crystal	space group	theory	atomic volume [A^3/atom]	measured
LaIr2Sn2	P21/m	r²SCAN	22.3	-
Pu₃BiH₃	#223	r²SCAN	18.5	-
Ag₇PSe₆	#198	r²SCAN	22.7	volume = 22.32 Å³/atom (293 K, diffraction)
La₅SbS₄	#71	r²SCAN+rVV10	27.2	-
CaPbCdBr₆	#163	r²SCAN+rVV10	32.3	-
K₈OI₃Br₃	#166	r²SCAN+rVV10	39.6	-
Ni₈RuTe₈	#225	r²SCAN	20.2	-
Yb2Co(SO4)2(TeO3)2	P-1	r²SCAN+U	14.2	-
ordered LiBa₀.₅Sr₀.₅As₀.₅P₀.₅	#156	r²SCAN	24.7	-
FrPaCl₆	#166	r²SCAN+rVV10	34.9	-
LiMn(PO4)(OH)	P-1	r²SCAN+U	9.6	-
Y4Co3Ge8	Pmm2	r²SCAN	18.3	-
Fe₃Te₃O₉(TeO₃)	#14	r²SCAN+U	13.5	-
BaCeS₃	#62	r²SCAN+rVV10	28.2	-
KNaNp2Br8	P-1	r²SCAN+rVV10	35.3	-
Sc3Rh4Sn	R-3m	r²SCAN	16.5	-